HSE06@PBE predicts that beta-Ge₃N₄ ((0001) in-plane biaxial strain of -0.75%) has a computed smallest direct gap of 3.764 eV.

HSE06@PBE gives monoclinic Al2 Li1 Na1 O4 (space group Pc) ((100) in-plane biaxial strain of -2%) a computed smallest direct gap of 6.186 eV.

In experiments on unstrained Bi2 Cl1 La1 O4 (P21/c), the band gap is 2.79 eV (powder, optical absorption edge). GW (G0W0 from PBE) gives tetragonal Bi2 Cl1 La1 O4 (space group P4/mmm) (under +2.25% shear between [110] and [001]) a computed smallest direct gap of 2.245 eV.

In experiments on LiI (P63mc), the optical gap is 6.12 eV (film, exciton spectrum). GW (G0W0 from PBE) gives wurtzite LiI ((0001) in-plane biaxial strain of -2.25%) a computed smallest direct gap of 6.370 eV.

HSE06@PBE gives trigonal Be2 Cd1 Hg1 S4 (space group P3m1) (uniaxial ε_[0001] = +1.5%, ε⊥ = 0) a computed smallest direct gap of 1.745 eV.

PBE predicts that rhombohedral Al3 In1 Sb4 (space group R3m) has a computed smallest direct gap of 0.559 eV.

r2SCAN gives GaAlBN3 (space group P3m1) a computed smallest direct gap of 3.842 eV.

GW (G0W0 from PBE) gives hexagonal Se1 Te1 W1 (space group P6₃mc) (+2% uniaxial strain parallel to [112̄0]) a computed smallest direct gap of 1.628 eV.

PBE gives orthorhombic Cu3 P1 S4 (space group Pmn2₁) (under +6.75% shear between [100] and [001]) a computed smallest direct gap of 1.067 eV.

Experiment gives Y2O3 (Ia-3) a band gap of 5.6 eV (approximate). r2SCAN gives Y2O3 (space group R-3c) a computed smallest direct gap of 5.173 eV.

r2SCAN gives tetragonal Hf1 O4 Si1 (space group I4₁md) (P = 10 GPa) a computed smallest direct gap of 4.008 eV.

r2SCAN+D4 predicts that tetragonal Mg1 Na1 P1 (space group P4/nmm) has a computed smallest direct gap of 2.389 eV.

HSE06 gives a nanosheet of S1 Se7 Sn4 a computed smallest direct gap of 1.538 eV.

HSE06@PBE predicts that tetragonal Ba1 O6 Sr1 Zr2 (space group P4/mmm) (under +6.75% shear between [001] and [100]) has a computed smallest direct gap of 5.052 eV.

PBE predicts that trigonal Cd2 Pb1 Se4 Zn1 (space group P3m1) (P = 1.5 GPa) has a computed smallest direct gap of 0.987 eV.

PBEsol predicts that orthorhombic Ge3 O8 Sn1 (space group Cmmm) (-2.4% uniaxial strain parallel to [010]) has a computed smallest direct gap of 1.243 eV.

HSEsol predicts that trigonal Mo1 S1 Te3 W1 (space group P3m1) (-2% uniaxial strain parallel to [112̄0]) has a computed smallest direct gap of 1.313 eV.

GLLB-SC gives monoclinic Hf1 S4 Ti1 (space group P2/m) (under +2.25% shear between [010] and [001]) a computed smallest direct gap of 0.855 eV.

PBEsol predicts that rhombohedral K1 Nb1 S3 (space group R3m) has a computed smallest direct gap of 1.435 eV.

HSE06@PBE gives tetragonal Hf1 O10 Zr4 (space group I4/m) ((001) in-plane biaxial strain of +1.5%) a computed smallest direct gap of 5.465 eV.

HSE06@PBE predicts that Ruddlesden–Popper Li₂SrNb₂O₇ (space group Cmcm) (+1.5% biaxial (001) strain at constant perpendicular cell length) has a computed smallest direct gap of 3.669 eV.

r2SCAN gives WMoS3Se (space group P3m1) (+1% biaxial strain in the (0001) plane) a computed smallest direct gap of 1.605 eV.

HSE06@PBE gives monoclinic Au2 Pb1 S3 (space group Cc) a computed smallest direct gap of 0.864 eV.

PBE predicts that orthorhombic Al1 In3 P3 Sb1 (space group Pmm2) has a computed smallest direct gap of 0.343 eV.